[HSE06 hybrid DFT] Heusler InAu2Lu: calculated E_gap = 0.00 eV
[optB88-vdW] rhombohedral Cu5Ag in #155, constrained to the RhCu5 lattice: calculated E_gap = 0.00 eV
[r2SCAN meta-GGA] orthorhombic HfLa2N in #71: calculated E_gap = 0.00 eV
[r²SCAN0] monoclinic ordered IrPTe0.5S0.5 in #4: calculated E_gap = 2.64 eV
[HSE06 hybrid DFT] monoclinic ordered AgBTe0.5SSe0.5 in #5: calculated E_gap = 1.98 eV
[HSE06 hybrid DFT] monoclinic TaTi3Se6Te2 in #10: calculated E_gap = 0.00 eV
[r²SCAN+D3(BJ)] orthorhombic ordered CsNa0.5Li0.5Te0.25Se0.75 in #42: calculated E_gap = 2.78 eV
[GLLB-SC] cubic RuTaSb in #216: calculated E_gap = 1.29 eV
[MS1] rhombohedral LaHBrI in #160, at a pressure of 0.5 GPa: calculated E_gap = 3.80 eV
[HSE12s] rhombohedral CrLiSe2 in #160: calculated E_gap = 1.38 eV
[HSE06 hybrid DFT] cubic TaKO3, +1.2% shear deformation between [001] and [110]: calculated E_gap = 3.55 eV; vs experimental value: unstrained TaKO3 (Pm-3m): band gap = 3.6 eV (powder, diffuse reflectance absorption spectroscopy)
[rSCAN] trigonal Al3P2As in #156, +1.5% isotropic strain within the (0001) plane: calculated E_gap = 1.78 eV